Crystal, Symmetry, Case, Functional, Remark, Result, measured
4H-SnS2, P63mc, "2D sheet, thickness of 4 layers", r2SCAN+D3(BJ), -, electron affinity χ 5.27 eV, "SnS2 (P-3m1): electron affinity = 4.16 eV (single crystal, 300 K, slight surface contamination, possible band bending, XPS and IPES)"
Pt5CdAs, P4/mmm, "neutral Pt interstitial, 28-atom cell, from the pure elements", PET-OMAD-S (machine-learned potential), -, E_form 1.77 eV, -
Cd2PCl, R3m, "(11-20) surface, 6.5 Å film", revPBE+D3, -, electron affinity χ 3.54 eV, -
NbTa3N4, C2, -, SevenNet-0 (machine-learned potential), -, E_form -0.99 eV per atom, -
CuI, P3m1, "2D sheet, thickness of 3 layers", PBE+D3(BJ), -, computed Eg^dir 1.730 eV, bulk CuI (F-43m): band gap = 3.0 eV
CdPbSeTe, R3m, "(11-20)-oriented surface, 6.5 Å thick film", DFT (LDA), doubtful: it includes the strain energy of another functional's geometry, specific surface energy 0.46 J/m², -
AlGa4P5, Imm2, "(100)-oriented surface, 7.8 Å thick film", r2SCAN+D3(BJ), -, VBM depth below vacuum 5.74 eV, -
Ge2BiSbTe5, Cm, "neutral fluorine in an interstitial position, simulation box of 36 atoms", DFT-PBEsol, -, cell spin magnetic moment 0.933 Bohr magnetons; maximum spin magnetic moment on a single atom 0.110 Bohr magnetons, -
SC16 GaAs, Pa-3, "(001)-oriented surface, 10.6 Å thick film", DFT-PBE, -, VBM depth below vacuum 4.78 eV, "GaAs (F-43m): ionisation energy = 5.25 eV ((001) face, c(4x4) reconstruction, work function plus Fermi level position 0.4 eV)"
AlScGaIn3N6, Cm, -, DFT-r2SCAN, doubtful, reciprocal of the direction-averaged inverse hole effective mass 0.565 m_e, -
IrMo3, P42/mmc, with -1.2% equibiaxial strain applied parallel to (001), DFT-PBEsol, -, average DOS within approximately ±0.4 eV of the Fermi level 1.050 states/eV per atom, -
In2Al3P2As3, R3m, -, DFT-PBEsol, without LO-TO splitting, top zone-centre optical mode 439 1/cm, -
Rb3Cs3Cl3IBr2, Cmm2, -, DFT-r2SCAN, -, computed max. energy gap near EF 5.034 eV; computed energy separation between the highest filled and lowest empty states 5.034 eV, -
Y2BNBr2, -, "carbon substituting for nitrogen in a sheet, 1 out of 4", vdW-DF-cx, doubtful, WF 4.51 eV, -
Zr2HfN3, I4/mmm, "(001)-oriented surface, 13.7 Å thick film", DFT (LDA), doubtful: it includes the strain energy of another functional's geometry, specific surface energy 1.93 J/m², -
WMoS2Te2, Pm, "Sb substituting for S (site 4 of 4), 25% Sb", vdW-DF-C09, -, average DOS within approximately ±0.4 eV of the Fermi level 0.373 states/eV per atom, -
BaSrBiNbO6, I-4, -, DFT-PBEsol, -, E_form -2.58 eV per atom, -
C38-type AlMnGe, -, "(100)-oriented surface, 7.7 Å thick film", DFT-r2SCAN, doubtful, WF 4.67 eV, -
Mg3Hg3Se5S, P31m, -, DFT (LDA), doubtful: it includes the strain energy of another functional's geometry, E_form -0.69 eV per atom, -
rhombohedral BiFeO3, R3c, "Si substituting for Bi, 1 in 6", DFT-PBEsol, -, cell spin magnetic moment 0.978 Bohr magnetons; maximum spin magnetic moment on a single atom 3.723 Bohr magnetons, -
Ni, -, "substitutional zinc dopant, 1 out of 27", DFT-PBEsol, -, average DOS within approximately ±0.4 eV of the Fermi level 1.500 states/eV per atom; spin polarization near the Fermi level -60.34 %; cell spin magnetic moment 14.53 Bohr magnetons; maximum spin magnetic moment on a single atom 0.609 Bohr magnetons, -
Hf4S4TeSe3, -, sheet, DFT-PBEsol, -, maximum zone-centre phonon frequency ω_max of the modelled cell 303.5 1/cm, -
MnTi3O8, P63mc, "tantalum substituting for titanium, 1 out of 6", DFT-PBE, -, computed max. energy gap near EF 0.950 eV; computed energy separation between the highest filled and lowest empty states 0.660 eV, -
ZnCdS2, P3m1, -, HSE06@PBE, -, computed Eg^dir 2.391 eV, -
ZnCd3As8, C222, -, DFT-PBEsol, -, mean atomic volume 23.6 Å^3/atom, -
TiSe, P63/mmc, -, DFT (LDA), doubtful: it includes the strain energy of another functional's geometry, E_form -1.25 eV per atom, "TiSe (phase not stated): formation enthalpy = -222 kJ/mol (298.15 K, provisional value, uncertainty 42 kJ/mol, phase homogeneity range uncertain, calorimetry)"
CuIr, P-6m2, -, MACE-MPA-0 (machine-learned potential), without LO-TO splitting, top zone-centre optical mode 215 1/cm, -
W2Ta, P-3m1, -, DFT-PBE, -, average DOS within approximately ±0.2 eV of the Fermi level 0.448 states/eV per atom, -
Sn7Si, P3m1, "neutral vacancy on the silicon sublattice, 32-atom host supercell, Si-rich regime", PW91, doubtful, E_form 0.54 eV, -
Pb2SSe, P3m1, "(11-20)-oriented surface, 7.6 Å thick film", HSE06@PBE, -, computed Eg^dir 2.294 eV, "bulk PbS0.5Se0.5 (alloy, Fm-3m): band gap = 0.33 eV (300 K)"
SnPbSTe, R3m, "(11-20)-oriented surface, 6.6 Å thick film", DFT-PBE, -, mean distance to the closest neighbouring atom 2.742 angstrom; slab thickness d between the centres of the outermost atoms 4.616 angstrom; separation of the closest pair of atoms 2.554 angstrom, -
SnSiC2, P3m1, "neutral hydrogen in an interstitial position, supercell size: 32 atoms, reference: pure elements", DFT-r2SCAN, doubtful: it includes the strain energy of another functional's geometry, E_form 2.58 eV, -